Simulation summary

1. niobium silicide NbSi [P2₁3]: DFT (r2SCAN) volume 16.0 Å³ per atom
2. Cd4 Mg1 Se1 Te4 [Cm]: DFT (PBEsol) electron effective mass 0.08 electron masses
3. palmierite-type Sr₃V₂O₈, Al on the vanadium site, doped with 12.5% aluminum: vdW-DF-cx (remark: doubtful: the cell's symmetry or starting geometry may have kept it from a lower structure) largest spin moment on one atom 0.480 μB
4. Zr₃Mn₈Ga intermetallic [P3m1], neutral Zr monovacancy (next to 12 Mn and 4 Zr), 36-atom supercell: HISS density of states within about 0.4 eV of the Fermi level 0.383 states/eV per atom, spin polarisation near the Fermi level -15.73 %, largest spin moment on one atom 3.690 μB
5. C1 N1 Nb1 Ta1 [P3m1], neutral C monovacancy (site 3 of 3), 48-atom supercell: HSE12s density of states within about 0.4 eV of the Fermi level 0.314 states/eV per atom
6. C4 Cr1 Mo5 N6 Ta4 [Cm], pair arrangement: intermediate: DFT (PBEsol) density of states within about 0.4 eV of the Fermi level 0.260 states/eV per atom, spin polarisation near the Fermi level 9.10 %, net spin moment of the cell 0.458 μB, largest spin moment on one atom 0.521 μB
7. V₃Cr₅ intermetallic [Cmmm], neutral Cr monovacancy (site 1 of 3), 32-atom supercell: HSE12s (remark: doubtful: the run may have ended in a false, metastable or unconverged electronic or spin state) density of states within about 0.4 eV of the Fermi level 0.606 states/eV per atom
8. Au3 C6 K1 N6 Ni1 [P312]: hybrid DFT (HSE06) lattice constant a 7.168 Å, lattice constant c 7.455 Å; vs experimental value: a = 6.753, c = 7.752 Å (100 K, X-ray diffraction)
9. indium gallium arsenide InGaAs₂ [P4̄m2], (100)-oriented surface, 10.4 Å thick: AM05 (remark: doubtful: it includes the strain energy of another functional's geometry) surface energy 0.55 J/m²
10. IrRh₃Cu₃ intermetallic [P6₃/m]: PET-MAD-S 1.6 (machine-learned potential) (remark: without LO-TO splitting) highest zone-center phonon 238 cm⁻¹
11. SrAl₆ intermetallic [P4/mmm]: MACE-MPA-0 (machine-learned potential) volume 21.9 Å³ per atom
12. barium gold antimonide Ba₂AuSb [P4/mmm]: hybrid DFT (HSE06) density of states within about 0.4 eV of the Fermi level 0.264 states/eV per atom
13. Pt2GeSi [P21/m]: DFT (PBEsol) density of states within about 0.4 eV of the Fermi level 0.264 states/eV per atom
14. hafnium titanium germanide HfTi₉Ge₆ [P312], neutral Hf-on-Ti antisite (site 1 of 4), 32-atom supercell: r2SCAN+SOC density of states within about 0.4 eV of the Fermi level 0.662 states/eV per atom
15. Cu2 In2 Pd1 Pt1 Zr2 [P4̄m2], neutral In-on-Pd antisite, 32-atom supercell: DFT (PBEsol) density of states within about 0.4 eV of the Fermi level 0.315 states/eV per atom
16. rubidium thallium oxide RbTlO [C2/m], (010)-oriented surface, 11.0 Å thick: DFT (r2SCAN) ionization energy 3.18 eV
17. ScHf₂Zr₄Ti intermetallic [P4/mmm], neutral Ti-on-Sc antisite, 32-atom supercell: DFT (r2SCAN) mean outward shift of the defect site's first shell of neighbours -0.055 Å, largest shift of a host atom 0.088 Å
18. RhPt₂Cu₅ intermetallic [I4/mmm], neutral Rh-on-Cu antisite (next to 6 Cu, 4 Pt and 2 Rh), 32-atom supercell: GAM density of states within about 0.4 eV of the Fermi level 0.833 states/eV per atom
19. (001)-oriented Ga1 Li1 O6 Si2 surface [C2/c], 9.9 Å thick: hybrid DFT (HSE06) ionization energy 7.40 eV
20. Cr3Si-type Mo₃Al, Co on the Mo site, doped with 4.17% cobalt: DFT (r2SCAN) density of states within about 0.4 eV of the Fermi level 0.518 states/eV per atom
21. C4 Nb1 Si1 Ti2 [Pm]: MACE-MPA-0 (machine-learned potential) (remark: doubtful: the cells may differ in a second way, such as a distortion that only some of them made, so their differences needn't come from the stated change) volume 11.6 Å³ per atom
22. RuCo2PtAl4, (11-20) film, about 8 Å thick ({110} on the underlying cubic axes), with Ga for the outermost Al: hybrid DFT (HSE06) (remark: doubtful) density of states within about 0.2 eV of the Fermi level 0.321 states/eV per atom
23. Zr₄CuGa intermetallic [P4/mcc]: MACE-MPA-0 (machine-learned potential) shear modulus (Hill average) 26.32 GPa, Young's modulus (Hill average) 72.19 GPa, elastic constant C11 124.0 GPa, elastic constant C12 95.10 GPa, elastic constant C13 71.46 GPa, elastic constant C33 121.9 GPa
24. SnPtO4 [Cmmm], (100) surface, 16.3 Å film: HSEsol (remark: doubtful: it includes the strain energy of another functional's geometry) surface energy 1.95 J/m²